Computed values

| Compound | Symmetry | System | measured | Theory | Remark | Result |
|---|---|---|---|---|---|---|
| hafnium disulfide | #12 | - | - | LDA | - | average volume per atom 20.5 A^3/atom |
| ordered Sn0.25Ge0.75S0.375Se0.625 | - | two-dimensional crystal | - | PBE | - | E_vac − E_VBM 4.75 eV |
| antimony selenide | #62 | two-dimensional crystal, layer number N = 1 | Sb2Se3 (Pnma): electron affinity = 4.15 eV | PBE+D3 | - | electron affinity (EA) 4.50 eV |
| HgTe | - | (110) film, about 14 Å thick | - | HSE06@PBE | - | electron affinity (EA) 4.56 eV |
| vanadium diselenide | #164 | - | a = 3.356, c = 6.104 Å (1T trigonal, powder X-ray diffraction) | PBE+D3(BJ) | not the ground state | cell parameter a 3.300 angstrom; c lattice constant 5.979 angstrom; theoretical density 6.150 g/cm³; average distance from each atom to its closest neighbor 2.473 angstrom; mean interlayer distance 5.979 angstrom |
| TiGaO3 (titanium gallium oxide) | #161 | - | - | PBEsol | - | average volume per atom 10.2 A^3/atom |
| YScN2 (yttrium scandium nitride) | #123 | neutral nitrogen interstitial, 32 atoms per supercell | - | PBEsol | doubtful: the cell isn't fully relaxed | calculated energy of the lowest unoccupied state relative to the highest occupied state 0.000 eV |
| (001)-oriented nickel monoboride surface | #63 | 10.4 Å thick | - | r2SCAN+rVV10 | doubtful: it includes the strain energy of another functional's geometry | γ_surf 3.02 J m⁻² |
| α-titanium tribromide | - | neutral interstitial oxygen atom, 32-atom host supercell, Ti-rich regime | - | r²SCAN | doubtful: it includes the strain energy of another functional's geometry | formation enthalpy -2.08 eV |
| hafnium carbide | #186 | phosphorus-for-carbon substitution (site 2 of 2), 1-in-16 replacement | - | PBE | - | cell parameter a 3.713 angstrom; c lattice constant 10.85 angstrom; average distance from the impurity site to the 4 nearest atoms 2.468 angstrom; ΔV_atom/V_atom 2.574 % |
| AlSb | F-43m | (110) surface, 4.4 Å film | ionisation energy = 5.22 eV (single crystal, (110) face, 2e+17 carriers per cm³, 300 K, p-type, photoemission threshold) | LAK | - | E_vac − E_VBM 5.31 eV |
| Ta2TiMoS8 (tantalum titanium molybdenum sulfide) | #25 | neutral molybdenum-on-tantalum antisite (site 2 of 2), 24-atom simulation cell, with respect to the elemental phases | - | rev-vdW-DF2 | - | formation enthalpy 0.50 eV |